DFT results

Task: estimate the r2SCAN+rVV10 result for orthorhombic ErFeO3.
Answer: cell volume per atom 10.9 Å³/atom
Experimentally, it has a volume of 11.15 Å³/atom (diffraction).

Q: What does optB88-vdW give for delafossite CuFeO2 (R-3m) (remark: without LO-TO splitting)?
A: The highest-frequency Γ mode without LO–TO splitting is 664 cm⁻¹.
When CuFeO2 (R-3m) is measured, the highest zone-centre phonon is 692.3 cm⁻¹ (rhombohedral delafossite, single crystal, Raman spectroscopy).

Task: estimate the r2SCAN0 result for MnPSe3 (R-3) (after r2SCAN+rVV10 structural relaxation).
Answer: calculated band gap 3.43 eV
As measured, it has an optical gap of 2.27 eV (at an unstated temperature, by optical absorption).

Task: estimate the PBE0 result for Sr3Cr2O8 (R-3m).
Answer: E_form -2.45 eV atom⁻¹

Task: estimate the revTPSS result for double perovskite Cs2NaFeCl6 (Fm-3m).
Answer: spin moment at the Fe site 3.92 μB
As measured, it has an ordered moment of 3.4 μB (for Fe, 1.5 K, neutron powder diffraction).

Q: What does DFT (LDA) give for Ni3S4 (Fd-3m)?
A: The E_form is -0.54 eV atom⁻¹.
Experimentally, Ni3S4 (Fd-3m) has a formation enthalpy of -301.2 kJ/mol (298 K).

Q: What does LC-ωPBE give for MgAl2O4 spinel (Fd-3m) (on the r2SCAN structure)?
A: The calculated direct gap E_g^dir is 12.85 eV.

Q: What does AM05 give for LiIn (Fd-3m)?
A: The longitudinal elastic wave velocity is 3.26 km s⁻¹, the transverse elastic wave velocity is 1.62 km s⁻¹ and the Debye temperature is 184 K.

Q: What does DFT-r2SCAN give for L12 LuPd3?
A: The energy of cohesion is 5.06 eV atom⁻¹.

Task: estimate the r2SCAN, at 300 K with vibrations result for chalcopyrite-type ZnSiP2.
Answer: cell volume per atom 19.1 Å³/atom

Q: What does HSE06 with spin-orbit coupling give for yttrium gallium garnet (Y3Ga5O12) (structure relaxed at the r²SCAN level)?
A: The calculated band gap is 5.34 eV.
Experiment gives Y3Ga5O12 (Ia-3d) a band gap of 6.6 eV (garnet, 298 K).

Q: What does vdW-DF3-opt2 give for In4Se3 (Pnnm)?
A: The cell volume per atom is 28.0 Å³/atom.

Task: estimate the DFT (LDA) result for rock-salt CaTe (Fm-3m).
Answer: polycrystalline shear modulus G 27.8 GPa, polycrystalline elastic modulus E 68.9 GPa, isotropic Poisson ratio ν 0.241, elastic modulus C11 104 GPa, elastic modulus C12 14.3 GPa and elastic modulus C13 14.3 GPa

Q: What does r2SCAN, Reuss's bound, as under hydrostatic pressure give for Ca2N (R-3m)?
A: The K_0 is 34 GPa.
Measurements on it find a bulk modulus of 45 GPa (synchrotron powder XRD in a diamond-anvil cell at room temperature).

Task: estimate the MACE-MPA-0 (a learned potential that was trained on PBE), at its own relaxed structure and not DFT's result for Fe2CoGa (F-43m).
Answer: cell volume per atom 12.0 Å³/atom
When Fe2CoGa (Fm-3m) is measured, the volume is 11.99 Å³/atom (diffraction).

Task: estimate the HSE06+D3, Reuss's bound, as under hydrostatic pressure result for LiN3 (C2/m).
Answer: K_0 34 GPa
Experimentally, it has a bulk modulus of 19.1 GPa (equation of state).

Q: What does HSE06+D3 give for LuMnO3 (P6_3cm)?
A: The polycrystalline shear modulus G is 84.4 GPa, the polycrystalline elastic modulus E is 220 GPa, the isotropic Poisson ratio ν is 0.301, the elastic modulus C11 is 251 GPa, the elastic modulus C12 is 130 GPa and the elastic modulus C13 is 137 GPa.

Task: estimate the rev-vdW-DF2 result for C14 HfAl2 (P63/mmc).
Answer: cell volume per atom 17.1 Å³/atom

Task: estimate the r2SCAN+D3 result for B1 SrO (remark: without LO-TO splitting).
Answer: highest-frequency Γ mode without LO–TO splitting 221 cm⁻¹
In the lab, it shows a highest zone-centre phonon of 227 cm⁻¹ (infrared dielectric response).

Task: estimate the optB88-vdW result for CsCuZrS3 (Cmcm).
Answer: unit-cell edge length a 3.790 Å, b-axis length 15.344 Å and c-axis lattice parameter 9.862 Å
When it is measured, a = 3.781 Å (single crystal, 293 K, single-crystal X-ray diffraction, on the paper's own axes).

Q: What does r2SCAN0 give for Mg2Pb (Fm-3m)?
A: The unit-cell edge length a is 6.792 Å.
Experimentally, it has a = 6.836 Å (300 K).

Task: estimate the vdW-DF-cx result for alpha-Sb2Te3.
Answer: K_0 39 GPa
Measurements on Sb2Te3 (R-3m) find a bulk modulus of 40 GPa (equation of state with B' = 4.0).

Q: What does B3LYP give for columbite CaNb2O6?
A: The calculated direct gap E_g^dir is 5.70 eV.

Task: estimate the r2SCAN-L result for stibnite (Sb2S3).
Answer: unit-cell edge length a 11.846 Å, b-axis length 3.845 Å and c-axis lattice parameter 11.415 Å
Experimentally, it has a = 11.334 Å (powder XRD, on the paper's own axes).